Calculated properties

YSc(BO3)2 in #148
functional: r²SCAN
formation energy: -3.31 eV per atom

La3MnFeSe7 in #173
functional: r²SCAN
density: 5.79 g/cm^3
ΔE vs. competing phases: -1 meV per atom
E_coh: 4.83 eV per atom

Magnéli phase V5O9 in P-1
functional: HSE06
atomic volume: 10.1 A^3/atom
observed: volume 10.00 Å³/atom (diffraction)

ZnGaAlS4 in I-4, (102) surface
functional: r²SCAN
surface energy σ: 0.71 J m⁻²